First-principles data

monoclinic double perovskite NbYbSr2O6 / LDA / lattice parameter a: 5.689 Å / lattice constant b: 5.769 Å / lattice parameter c: 9.859 Å / crystallographic angle β: 125.06 °; vs measured: a = 5.79, b = 5.817 Å (295 K, neutron powder diffraction, on the paper's own axes)
Ba3MgTa2O9 [P-3m1] / BLYP / lattice parameter a: 5.887 Å / lattice parameter c: 7.231 Å; vs measured: a = 5.774, c = 7.094 Å (1:2 ordered hexagonal perovskite)
Rh2O3 [R-3c] / PBEsol / lattice parameter a: 5.110 Å / lattice parameter c: 13.827 Å; vs measured: a = 5.11, c = 13.83 Å (D5_1 type (corundum))
α-W2ZrO8 / PBE / lattice parameter a: 9.285 Å; vs measured: a = 9.155 Å (diffraction)
Al2Be3Si6O18 beryl / PBE+D3 / lattice parameter a: 9.268 Å / lattice parameter c: 9.237 Å; vs measured: a = 9.215, c = 9.19 Å (beryl, 298 K)
dimorphite (As4S3) / PBEsol / lattice parameter a: 8.929 Å / lattice constant b: 7.939 Å / lattice parameter c: 10.132 Å; vs measured: a = 9.12, b = 7.99, c = 10.1 Å (diffraction, on the paper's own axes)
BaAl4Se7 [Pc] / BLYP / lattice parameter a: 7.865 Å / lattice constant b: 6.810 Å / lattice parameter c: 15.391 Å / crystallographic angle β: 120.63 °
Ba2CuTeO6 [C2/m] / optB88-vdW / lattice parameter a: 10.392 Å / lattice constant b: 5.739 Å / lattice parameter c: 10.232 Å / crystallographic angle β: 107.19 °
Cu4O3 [No. 141] / HSE06 / lattice parameter a: 5.840 Å / lattice parameter c: 9.865 Å; vs measured: a = 5.84, c = 9.93 Å (paramelaconite, tetragonal)
WCl4 [No. 12] / vdW-DF-cx / lattice parameter a: 11.825 Å / lattice constant b: 6.421 Å / lattice parameter c: 8.248 Å / crystallographic angle β: 131.57 °; vs measured: a = 11.782, b = 6.475, c = 8.062 Å (single crystal, single-crystal X-ray diffraction, on the paper's own axes)
K2Si4O9 [P63/m] / HSE06 / lattice parameter a: 6.634 Å / lattice parameter c: 9.534 Å; vs measured: a = 6.612, c = 9.51 Å (high-pressure phase K2SiSi3O9)
SnGa4Ba4Se12 [No. 114] / PBEsol / lattice parameter a: 13.621 Å / lattice parameter c: 6.409 Å; vs measured: a = 13.607, c = 6.51 Å (tetragonal)
full-Heusler InMnCu2 / PBE0 / lattice parameter a: 6.262 Å; vs measured: a = 6.206 Å (L21, 298 K)
Hg6Cs2S7 [No. 102] / r²SCAN+D3 / lattice parameter a: 14.036 Å / lattice parameter c: 4.177 Å; vs measured: a = 13.958, c = 4.159 Å (tetragonal)
orthorhombic CaCl2 [No. 58] / r²SCANh / lattice parameter a: 6.249 Å / lattice constant b: 6.491 Å / lattice parameter c: 4.155 Å; vs measured: a = 6.261, b = 6.429, c = 4.167 Å (298 K, X-ray powder diffraction, on the paper's own axes)
BiTlTe2 [No. 166] / B3LYP / lattice parameter a: 4.650 Å / lattice parameter c: 24.632 Å; vs measured: a = 4.526, c = 23.116 Å (CsCl2I type)
CdSiP2 chalcopyrite / LAK / lattice parameter a: 5.769 Å / lattice parameter c: 10.533 Å; vs measured: a = 5.678 Å
tetragonal zircon BiVO4 [I41/amd] / optB86b-vdW / lattice parameter a: 7.326 Å / lattice parameter c: 6.458 Å; vs measured: a = 7.303 Å (dreyerite, zircon type, single crystal, X-ray diffraction)
Al2Fe3Si4 [No. 63] / LAK / lattice parameter a: 3.647 Å / lattice constant b: 12.310 Å / lattice parameter c: 10.080 Å; vs measured: a = 3.669, b = 12.385, c = 10.147 Å (293 K, diffraction, on the paper's own axes)
Hg3Tl2S4 [No. 15] / r²SCANh / lattice parameter a: 11.793 Å / lattice constant b: 6.721 Å / lattice parameter c: 13.352 Å / crystallographic angle β: 113.89 °
Ga2SrO4 [No. 14] / r2SCAN / lattice parameter a: 8.387 Å / lattice constant b: 8.990 Å / lattice parameter c: 10.687 Å / crystallographic angle β: 93.98 °
Al3SrLiN4 [No. 2] / HSE06+D3 / lattice parameter a: 5.757 Å / lattice constant b: 7.369 Å / lattice parameter c: 9.792 Å / angle between the b and c axes: 83.47 ° / crystallographic angle β: 76.77 ° / unit cell angle ∠(a, b): 79.55 °
2MC-Sb5O7I / PBE / lattice parameter a: 7.100 Å / lattice constant b: 13.308 Å / lattice parameter c: 13.901 Å / crystallographic angle β: 122.38 °
IrSi3 [No. 186] / r²SCAN+rVV10 / lattice parameter a: 4.723 Å / lattice parameter c: 6.352 Å; vs measured: a = 4.35, c = 6.63 Å (hexagonal)
WOF4 [No. 2] / r²SCAN0 / lattice parameter a: 5.119 Å / lattice constant b: 8.660 Å / lattice parameter c: 8.693 Å / angle between the b and c axes: 111.97 ° / crystallographic angle β: 93.28 ° / unit cell angle ∠(a, b): 93.45 °
MgAl2O4 spinel [Fd-3m] / r²SCANh / lattice parameter a: 8.062 Å; vs measured: a = 8.085 Å (spinel, single crystal, natural crystal, after heating)
Ba3Sr2Ti5O15 [C2/m] / HSEsol / lattice parameter a: 16.594 Å / lattice constant b: 5.536 Å / lattice parameter c: 6.780 Å / crystallographic angle β: 105.80 °
LuNaS2 [No. 166] / PBEsol / lattice parameter a: 3.850 Å / lattice parameter c: 19.756 Å; vs measured: a = 3.891 Å (X-ray diffraction)
α-Na2B4O7 [P-1] / r²SCAN+D3 / lattice parameter a: 6.481 Å / lattice constant b: 8.540 Å / lattice parameter c: 10.385 Å / angle between the b and c axes: 93.27 ° / crystallographic angle β: 94.95 ° / unit cell angle ∠(a, b): 90.47 °
RuSe2 [No. 205] / OFR2 / lattice parameter a: 5.938 Å; vs measured: a = 5.942 Å (powder, 300 K, synchrotron X-ray diffraction)
delafossite CrCuO2 / r²SCAN+D3 / lattice parameter a: 2.943 Å / lattice parameter c: 17.115 Å; vs measured: a = 2.968, c = 17.002 Å (mcconnellite, powder, electric kiln fired, XRD)
Rh2S3 [No. 60] / rVV10 / lattice parameter a: 8.638 Å / lattice constant b: 6.101 Å / lattice parameter c: 6.252 Å; vs measured: a = 8.462, b = 5.985, c = 6.138 Å (diffraction, on the paper's own axes)